| Crystal | Symmetry | Case | Theory | Remark | Result | experiment |
|---|---|---|---|---|---|---|
| TaVN | P3m1, no. 156 | - | AM05 | - | V/N 11.8 Å^3/atom | - |
| TaNiSi | F-43m, no. 216 | constrained to the HfNiSi lattice | WC | - | density of states within about 0.2 eV of the Fermi energy 0.784 states/eV per atom; average Fermi velocity 3.645 10⁵ m/s; largest atomic spin magnetic moment 0.000 Bohr magnetons | - |
| cubic Na3SbSe4 | I-43m, no. 217 | +1.5% (001) biaxial strain, out-of-plane dimension fixed | revPBE | - | calculated band gap 0.93 eV | - |
| rock-salt ZnS | Fm-3m | - | LDA (VWN) | - | average Fermi velocity 4.166 10⁵ m/s | - |
| FeSeS | P2/m | 1 + 1 superlattice | PBE | - | hole effective mass (harmonic mean over directions) 0.791 mₑ | - |
| mixed-valence perovskite CsAuI3 | - | - | r²SCAN+D4 | - | hole effective mass (harmonic mean over directions) 0.147 mₑ | - |
| α-Ti | P63/mmc, no. 194 | biaxially strained by -2.4% in the (0001) plane | GFN1-xTB (tight binding) | without LO-TO splitting | highest-frequency Γ mode without LO–TO splitting 306 cm^-1 | - |
| SrHgO2 | R-3m, no. 166 | biaxially strained by +1.5% in the (0001) plane | r2SCAN | - | calculated band gap 2.68 eV | - |
| Pt3Ga | I4/mcm, no. 140 | - | PBE | - | density of states within about 0.4 eV of the Fermi energy 0.566 states/eV per atom | - |
| zinc-blende InP | F-43m | -2.4% uniaxial strain along [111] | GFN1-xTB (tight binding) | - | V/N 26.4 Å^3/atom | unstrained InP (F-43m): volume = 25.03 Å³/atom (diffraction) |
| phi-AgIn2 | I4/mcm, no. 140 | at 1 gigapascals | PBEsol | - | density of states within about 0.2 eV of the Fermi energy 0.385 states/eV per atom; intraband plasma frequency ω_p (isotropic average) 8.226 eV; unscreened plasma energy in the basal plane 8.377 eV; Drude ħω_p (c-axis component) 7.915 eV; ρ_0λ averaged over transport directions 9.314 10⁻¹⁶ Ω m²; (ρλ)_ab 9.100 10⁻¹⁶ Ω m² | - |
| zinc-blende CdTe | F-43m, no. 216 | - | PBE+D3(BJ) | - | V/N 35.0 Å^3/atom | volume = 34.01 Å³/atom (diffraction) |
| Li8SO3 | Pm-3m, no. 221 | - | r2SCAN | doubtful: it includes the strain energy of another functional's geometry | mixing enthalpy with respect to Fm-3m Li2O and Fm-3m Li2S 121.7 meV/atom | - |
| AlB2-type YB2 | - | - | PBEsol | - | crystallographic density D_x 5.171 g/cm^3; nearest-neighbor distance averaged over all atoms 2.156 Å; lattice parameter a 3.275 Å; c 3.822 Å; Y-site bond length averaged over the 12 nearest neighbours 2.688 Å | density = 5.05 g/cm³ (AlB2 type, calculated from the unit cell), a = 3.298 Å (AlB2 type) |
| γ-TiCu | - | +3% (001) biaxial strain, out-of-plane dimension fixed | LDA | - | density of states within about 0.2 eV of the Fermi energy 0.642 states/eV per atom; average Fermi velocity 3.662 10⁵ m/s | - |
| Ga2AlAs3 | I-4m2 | +1.5% uniaxial strain along [100] | PBEsol | - | lowest Γ-point phonon frequency excluding acoustic modes (imaginary reported as negative) 71.11 cm^-1; mean κ_lat (T = 300 K) 28.20 W/(m K); κ_ph(300 K) perpendicular to the c axis 31.69 W/(m K); isotropic average of the lattice thermal conductivity tensor at 300 K in the absence of isotopic disorder 28.58 W/(m K) | - |